CsHSO4 (P21/c): calculated and measured properties

### Formation energy
| source | value | notes |
|---|---|---|
| PBE | -1.552 eV/atom | calculated |
| MACE-MPA-0 (machine-learned potential) | -1.743 eV/atom | calculated |
| PBEsol | -1.688 eV/atom | calculated |
| r2SCAN | -1.674 eV/atom | calculated |
| SevenNet-0 (machine-learned potential) | -1.616 eV/atom | calculated |
| experiment | -1145 kJ/mol, or -1.695 eV/atom | formation enthalpy, 298 K |
| experiment | -1158.1 kJ/mol, or -1.7147 eV/atom | formation enthalpy, 298 K |
| experiment | -282.9 kcal/mol, or -1.7525 eV/atom | formation enthalpy |

### Density
| source | value | notes |
|---|---|---|
| PBEsol | 3.373 g/cm³ | calculated |
| r2SCAN | 3.32 g/cm³ | calculated |
| PBE | 3.105 g/cm³ | calculated |
| experiment | 3.352 g/cm³ | 289 K |

### Volume
| source | value | notes |
|---|---|---|
| PBEsol | 16.17 Å³/atom | calculated |
| r2SCAN | 16.44 Å³/atom | calculated |
| MACE-MPA-0 (machine-learned potential) | 17.95 Å³/atom | calculated |
| PET-OMAD-S (machine-learned potential) | 16.34 Å³/atom | calculated |
| PBE+D3(BJ) | 15.89 Å³/atom | calculated |
| PBE | 17.57 Å³/atom | calculated |
| SevenNet-0 (machine-learned potential) | 17.52 Å³/atom | calculated |
| experiment | 16.34 Å³/atom | diffraction |